Ag3Ni (#221)
functional: DFT (PBEsol)
volume: 15.1 Å³ per atom

C (#227)
functional: AFQMC
volume: 5.6 Å³ per atom
experiment: volume 5.67 Å³/atom (diffraction)

In2TiCl6 (C2/m)
functional: optB88-vdW
volume: 27.0 Å³ per atom

Mg2Pb3S5 (#166), +1% strain applied along the [1-100] axis
functional: r2SCAN meta-GGA
volume: 23.0 Å³ per atom

Sr2NiCuSb2 (P-6m2), -2.4% biaxial strain in the (0001) plane
functional: DFT-LDA
volume: 23.3 Å³ per atom

AlGa2In2Sb5 (#44)
functional: DFT (PBEsol)
volume: 31.0 Å³ per atom

B2Co2La (#70)
functional: r2SCAN meta-GGA
volume: 12.8 Å³ per atom

Au2Sc3Zn (#123)
functional: DFT (PBEsol)
volume: 18.6 Å³ per atom

Cd3HgS2Se2 (#25)
functional: MACE-MPA-0 (machine-learned potential)
volume: 28.4 Å³ per atom

PdNi4AlP (P4/mmm)
functional: DFT (PBEsol)
volume: 11.8 Å³ per atom

CaI4Tl2 (#12), at a pressure of 1 GPa
functional: r2SCAN meta-GGA
volume: 39.2 Å³ per atom

AsHf4N2Sn (#187)
functional: r2SCAN meta-GGA
volume: 16.0 Å³ per atom